Computed values

## A15 Ta₃Au, -0.5% equibiaxial strain in (001)
HSE06 hybrid DFT results
density of states within about 0.2 eV of the Fermi level: 1.093 states/eV per atom
energy relative to the unstrained cell: 1.305 meV/atom
mean in-plane stress, positive in tension: -2.349 GPa

## RbK₂NaI₄ (No. 10)
r2SCAN meta-GGA results
lowest optical phonon at the zone centre (negative if imaginary): 30.13 cm⁻¹
mean electronic relative permittivity: 2.795
long-wavelength refractive index (mean over directions): 1.672

## ordered AlP₀.₈As₀.₂ (No. 119)
r2SCAN meta-GGA results
lattice constant a: 3.898 Å
lattice constant c: 27.55 Å
density: 2.647 g/cm³
mean distance to the nearest neighbour: 2.381 Å

## In4S4TeSe (C2/m)
DFT (PBEsol) results
lowest optical phonon at the zone centre (negative if imaginary): -63.02 cm⁻¹

## Ag₂GeTeO₆ (No. 146)
MACE-MPA-0 (machine-learned potential) results
formation energy: -1.1 eV per atom

## MgCu₂SnTe₄ (No. 111)
PET-OMat-S (machine-learned potential) results
remark: without LO-TO splitting
highest zone-center phonon frequency: 268 cm⁻¹

## SrMn₂P₂ (No. 69)
DFT (PBEsol) results
volume: 16 Å³ per atom

## gamma′-Ni₃Al (No. 221), +2% strain applied along the [001] axis
vdW-DF2 results
density of states within about 0.2 eV of the Fermi level: 0.968 states/eV per atom
mean Fermi velocity: 2.302 10⁵ m/s
spin polarisation near the Fermi level: -43.95 %
largest spin moment on one atom: 0.247 μB
energy relative to the unstrained cell: 1.541 meV/atom
uniaxial stress, positive in tension: 2.182 GPa
experiment: unstrained Ni3Al (cubic Cu3Au type (L1_2), Pm-3m): ordered moment 0.075 μB (for Ni, magnetisation)

## ZrCu₂Ni₂Ga (No. 44), -1% equibiaxial strain in (001)
r2SCAN meta-GGA results
density of states within about 0.2 eV of the Fermi level: 0.690 states/eV per atom
energy relative to the unstrained cell: 1.640 meV/atom
mean in-plane stress, positive in tension: -2.011 GPa

## LaZrCo₂Si₂ (No. 164)
MACE-MPA-0 (machine-learned potential) results
formation energy: -0.7 eV per atom

## MgHfPd₂ (No. 225)
r2SCAN-L results
volume: 17 Å³ per atom

## ordered W₂Al₀.₅Ga₀.₅ (No. 65)
r2SCAN meta-GGA results
volume: 15 Å³ per atom

## Ti₂NiH₂ (No. 139)
DFT (PBEsol) results
formation energy: -0.5 eV per atom

## ScCdNi₄ (No. 216), +2% strain applied along the [001] axis
WC results
density of states within about 0.2 eV of the Fermi level: 0.702 states/eV per atom
energy relative to the unstrained cell: 2.923 meV/atom
uniaxial stress, positive in tension: 3.385 GPa

## Ga₃AlP₂Sb₂ (No. 25)
optPBE-vdW results
bulk modulus: 56 GPa

## KNaLiAs (No. 160)
TASK results
mean electron effective mass: 0.30 electron masses

## ordered Ta₀.₅Nb₀.₅As (No. 44)
HSE06 hybrid DFT results
calculated band gap: 0.0 eV

## CoPtNi₂N (No. 123)
DFT-LDA results
remark: not the ground state
volume: 10 Å³ per atom

## C6Br4O6Ru2 (C2/m), at 0.5 GPa
HSE06+D3(BJ) results
volume: 19 Å³ per atom

## ordered Pd₄Sn₀.₅Ge₀.₅ (No. 12)
WC results
density of states within about 0.2 eV of the Fermi level: 0.466 states/eV per atom

## LaYNi₄In₂ (No. 187)
HSE06 hybrid DFT results
bulk modulus: 82 GPa

## Cu2CdSiSe4 (Pmn21), +6.75% shear strain between [100] and [001]
DFT (PBEsol) results
lowest optical phonon at the zone centre (negative if imaginary): 38.10 cm⁻¹

## KNa₂PO₃S (No. 8), (001)-plane biaxial strain: -1.5%, cell clamped out of plane
r2SCAN meta-GGA results
static dielectric constant: 6

## CdZn₄S₃Te₂ (No. 160), +0.75% equibiaxial strain in (11-20)
r2SCAN meta-GGA results
lowest optical phonon at the zone centre (negative if imaginary): 28.92 cm⁻¹